monoclinic Pd₅Cu₂ (No. 12)
functional: DFT-LDA
calculated band-gap energy: 0.00 eV

ZrMoN2 (P-6m2), (11-20) surface, 7.3 Å film
functional: DFT (PBEsol)
calculated band-gap energy: 0.00 eV

monoclinic Pb₂Bi₂Te₅ (010) surface (No. 8), 9.5 Å film
functional: DFT (PBEsol)
calculated band-gap energy: 0.26 eV

α-Ge (001) surface, 13.0 Å film, hydrogen-capped
functional: r2SCAN meta-GGA
calculated band-gap energy: 0.98 eV

orthorhombic VO₂ (001) surface (No. 62), 8.4 Å film
functional: DFT (PBEsol)
calculated band-gap energy: 0.00 eV
lab value: bulk VO2 (monoclinic, P21/c): optical gap = 0.62 eV (semiconducting phase, just below the 340 K transition, optical measurements)

TiO2-II (Pbcn), (001) surface, 4.9 Å film
functional: DFT-LDA
calculated band-gap energy: 2.42 eV
lab value: TiO2 (Pbcn): optical gap = 3.18 eV (nanostructure, roughly, taken as an indirect gap, at an unstated temperature, by EELS and diffuse reflectance, on a nanocrystalline powder)

HfZrBr2Cl6 (P1)
functional: PW91
calculated band-gap energy: 3.20 eV

wolframite-type InNbO₄
functional: HSE06@PBE
calculated band-gap energy: 4.93 eV

rhombohedral GeSb₂Te₄ (No. 160)
functional: DFT-LDA
calculated band-gap energy: 0.16 eV

ZrTi2N3 (Immm), (010) surface, 6.5 Å film
functional: DFT (PBE)
calculated band-gap energy: 0.00 eV

Na2LiN3O6 (Imm2)
functional: r2SCAN meta-GGA
calculated band-gap energy: 2.54 eV

monoclinic GeSiN₂O (No. 9)
functional: HSE06 hybrid DFT
calculated band-gap energy: 5.34 eV